SO$_{2}$ (sulfur dioxide) (space group Aea2), P = 3 GPa by PET-OMAD-S+D3(BJ) (machine-learned potential) (remark: without LO-TO splitting) -> highest optical phonon frequency at Γ 1262 cm-1 [measured: SO2 (Aea2) at ambient pressure: highest zone-centre phonon 1322 cm⁻¹ (infrared absorption)]
K$_{2}$Cu$_{2}$SeTe (space group P-6m2) by PET-MAD-S 1.6 (machine-learned potential) (remark: without LO-TO splitting) -> highest optical phonon frequency at Γ 214 cm-1
M-type LuTaO4 (space group C2/c), -1.5% uniaxial strain along [001], other dimensions held by r2SCAN (remark: without LO-TO splitting) -> highest optical phonon frequency at Γ 836 cm-1
K$_{2}$YBiS$_{4}$ (space group P2/m), +0.75% [100] uniaxial strain by PET-OMAD-S (machine-learned potential) (remark: without LO-TO splitting) -> highest optical phonon frequency at Γ 258 cm-1
ZrAuAl (space group F-43m) by r2SCAN (remark: without LO-TO splitting) -> highest optical phonon frequency at Γ 256 cm-1
Rb$_{2}$SO$_{2}$F$_{4}$ (space group I4/mmm) by r2SCAN (remark: without LO-TO splitting) -> highest optical phonon frequency at Γ 1165 cm-1
Ca$_{8}$SnGeP$_{2}$ (space group I4/mmm), P = 3 GPa by HSE06 (remark: without LO-TO splitting) -> highest optical phonon frequency at Γ 243 cm-1
Cs$_{2}$KLa$_{3}$Te$_{6}$ (space group C2/m) by PET-MAD-S 1.6 (machine-learned potential) (remark: without LO-TO splitting) -> highest optical phonon frequency at Γ 126 cm-1